Task: estimate the DFT-PBEsol result for Ba2TiRuO6 in Fm-3m.
Answer: lattice parameter a 7.937 angstrom

Task: estimate the DFT-PBE result for a LiAgCo2O4(010) slab in C2/m, #12 (4.3 Å film).
Answer: computed VBM–CBM gap 0.0 eV

Task: estimate the DFT (LDA) result for the (110) surface of Fe2PtPd in Pmmm (6.5 Å film).
Answer: total magnetic moment per atom 1.7 μ_B/atom

Task: estimate the PBE+D3(BJ) result for CaGeN2 in I-42d, #122.
Answer: formation energy -0.9 eV atom⁻¹

Q: What does DFT-HSE06 give for GaAl5As6 in P3m1, #156?
A: The computed widest DOS gap near the Fermi level EF is 2.046 eV and the computed gap between the highest occupied and lowest unoccupied levels is 2.046 eV.

Task: estimate the DFT-PBEsol result for Zn5S3Se2 in R3m, #160.
Answer: computed widest DOS gap near the Fermi level EF 1.414 eV and computed gap between the highest occupied and lowest unoccupied levels 1.414 eV

Task: estimate the optB88-vdW result for Hf2TiGeO8 in P2.
Answer: formation energy -3.1 eV atom⁻¹

Task: estimate the DFT-PBEsol result for TiPt3Si4 in Pm, #6.
Answer: DOS near EF (about ±0.4 eV) 0.508 states/eV per atom

Q: What does DFT-PBEsol give for Sr substituting for Tb in TbLaCo4 in F-43m (1 in 4)?
A: The DOS near EF (about ±0.4 eV) is 1.972 states/eV per atom, the spin polarization near EF is -60.52 %, the net spin magnetization integrated over the cell is 27.26 Bohr magnetons and the maximum spin magnetic moment on a single atom is 5.853 Bohr magnetons.

Q: What does DFT-PBE give for a neutral Sb monovacancy (site 1 of 2) in KNaSb2O6 in R3, #146 (30-atom cell)?
A: The net spin magnetization integrated over the cell is 5 Bohr magnetons and the maximum spin magnetic moment on a single atom is 0.729 Bohr magnetons.

Task: estimate the PBE+rVV10L result for TiPdSi2 in Pmn21.
Answer: DOS near EF (about ±0.2 eV) 0.410 states/eV per atom

Q: What does DFT-PBEsol give for YInScAlO6 in R3?
A: The second-order elastic constant C44 is 82.52 GPa, the highest zone-center phonon frequency of the computed cell is 666.3 cm^-1, the Y2ScAlO6–In2ScAlO6 mixing energy (R3 endmembers as reference) is 9.560 meV per atom, the Poisson's ratio from the Hill-averaged bulk and shear moduli is 0.293, the polycrystalline longitudinal elastic wave velocity vl is 7.114 km s⁻¹ and the polycrystalline transverse sound velocity is 3.849 km s⁻¹.

Task: estimate the DFT-PBE result for neutral Te on the Se site in a sheet of MoSeTe (36-atom cell, from the pure elements).
Answer: energy of formation 0.6 eV

Task: estimate the PBE+D2 result for an isolated sheet of 3R-molybdenum(IV) sulfide (2 layers).
Answer: computed min. direct gap 1.706 eV

Task: estimate the HSE03 result for tetragonal scheelite BiVO4 in I41/a.
Answer: computed min. direct gap 3.090 eV

Q: What does DFT-PBE give for the (001) surface of Ta2C in Fd-3m (4.4 Å film)?
A: The nearest-neighbor distance averaged over all atoms is 2.168 angstrom, the slab thickness between the outermost nuclei is 2.614 angstrom and the shortest nearest-neighbor distance is 2.167 angstrom.

Task: estimate the PW91 result for WC-type CrC in P-6m2.
Answer: DOS near EF (about ±0.2 eV) 0.325 states/eV per atom and average band velocity magnitude at EF 3.772 10⁵ m/s

Measurements on SiC (4H polytype, P63mc) find a band gap of 3.26 eV.
Q: What does HSE06@PBE give for SiC in P-6m2?
A: The computed VBM–CBM gap is 1.6 eV.

Task: estimate the vdW-DF-cx result for neutral Ga on the Zn site in defect chalcopyrite zinc gallium telluride (35-atom cell, from the pure elements) (remark: doubtful: it includes the strain energy of another functional's geometry).
Answer: energy of formation 0.4 eV

Task: estimate the DFT-PBE result for Sc3In2N5 in Immm.
Answer: polycrystalline transverse sound velocity 4.345 km s⁻¹ and Debye temperature from elastic constants 624.4 K

Task: estimate the DFT-r2SCAN result for an Al2Pd3(110) slab in I4/mmm, #139 (4.4 Å film).
Answer: WF 4.7 eV

In experiments on MgO (Fm-3m), the surface energy is 1.2 J/m² (experimental).
Q: What does r2SCAN+rVV10 give for the (110) surface of periclase (magnesia) (9.0 Å film) (remark: doubtful: it includes the strain energy of another functional's geometry)?
A: The surface energy σ is 2.6 J m⁻².

Q: What does DFT-PBE give for KBi4O6I in P6/mmm?
A: The CBM effective mass is 0.35 m₀.

Task: estimate the DFT (LDA) result for the (001) surface of WMo2 in Fmmm (13.3 Å film).
Answer: DOS near EF (about ±0.2 eV) 0.781 states/eV per atom

Task: estimate the DFT-PBE result for a neutral O monovacancy (next to 3 Mg and 1 Zn) in MgZnO2 in R3m, #160 (28-atom cell).
Answer: average outward movement of the atoms coordinating the defect site -0.047 angstrom and max. displacement of host atoms 0.291 angstrom

Q: What does PBE+D3(BJ) give for the (100) surface of In5P3As2 in I-4m2 (6.3 Å film)?
A: The CBM depth below vacuum is 4.6 eV.

Task: estimate the DFT-PBEsol result for the (11-20) surface of KCaCO3F in P-6m2 (5.1 Å film).
Answer: IP 5.7 eV

Task: estimate the DFT-r2SCAN result for a neutral N monovacancy (site 1 of 6) in InGa2Al3N6 in P1, #1 (24-atom cell, from the pure elements).
Answer: energy of formation 4.4 eV

Task: estimate the DFT-PBE result for a neutral C monovacancy (next to 2 B and 2 C) in BC2N in Pmm2, #25 (32-atom cell, from the pure elements).
Answer: energy of formation 5.4 eV

Task: estimate the SevenNet-0 (machine-learned potential) result for InGa2Sb3 in Cm, #8 (remark: without LO-TO splitting).
Answer: highest Γ-point phonon frequency 176 cm^-1

Q: What does DFT-PBEsol give for PdAuAg2 in Pmm2?
A: The DOS near EF (about ±0.4 eV) is 0.338 states/eV per atom.

When CsBr (Pm-3m) is measured, the bulk modulus is 15.8 GPa (295 K, average of room-temperature measurements in Landolt-Börnstein).
Task: estimate the DFT-r2SCAN result for CsCl-type cesium bromide.
Answer: incompressibility 16 GPa